{"compound": "AlGaP₂", "space_group": "P-4m2", "method": "PBE+D3(BJ)", "volume per atom [A^3/atom]": 20.5}
{"compound": "Zr (zirconium)", "space_group": "Fm-3m", "method": "MEAM (force field)", "volume per atom [A^3/atom]": 23.3, "lab value": "Zr (Im-3m): volume = 23.72 Å³/atom (diffraction)"}
{"compound": "ZrHfO₄", "space_group": "Pmmn", "method": "LDA", "volume per atom [A^3/atom]": 10.6}
{"compound": "rocksalt tin monotelluride", "space_group": "Fm-3m", "method": "PBEsol", "volume per atom [A^3/atom]": 30.9, "lab value": "volume = 31.11 Å³/atom (diffraction)"}
{"compound": "NaLiTiMoO₆", "space_group": "R3", "method": "PBEsol", "volume per atom [A^3/atom]": 10.8}
{"compound": "PtPd₃Si₄", "space_group": "Cmc2₁", "method": "PBEsol", "volume per atom [A^3/atom]": 14.7}
{"compound": "α-arsenic", "method": "AM05", "volume per atom [A^3/atom]": 22.0, "lab value": "volume = 21.53 Å³/atom (diffraction)"}
{"compound": "Zn₃SSe₂", "space_group": "R3", "method": "MACE-MPA-0 (machine-learned potential)", "volume per atom [A^3/atom]": 22.6}
{"compound": "Ni3Sb4", "space_group": "C2/m", "method": "WC", "volume per atom [A^3/atom]": 18.6}
{"compound": "Pt₈GeSi₃", "space_group": "Pm", "method": "PET-OMat-S (machine-learned potential)", "volume per atom [A^3/atom]": 15.3}
{"compound": "Na₃LiH₄", "space_group": "Pm-3m", "method": "r2SCAN", "volume per atom [A^3/atom]": 12.5}
{"compound": "CoNiAlIn", "space_group": "I4/mmm", "method": "PBEsol", "volume per atom [A^3/atom]": 13.3}
{"compound": "Zn3CdTe4", "space_group": "P-43m", "method": "PBEsol", "volume per atom [A^3/atom]": 29.2}
{"compound": "Mg₂SnS₃", "space_group": "P-3m1", "method": "PBEsol", "volume per atom [A^3/atom]": 19.7}
{"compound": "chalcopyrite CuInSe2", "space_group": "I-42d", "method": "PBEsol", "volume per atom [A^3/atom]": 24.1, "lab value": "volume = 24.24 Å³/atom (diffraction)"}
{"compound": "GaAl2InO6", "space_group": "Cm", "method": "MACE-MPA-0 (machine-learned potential)", "volume per atom [A^3/atom]": 11.0}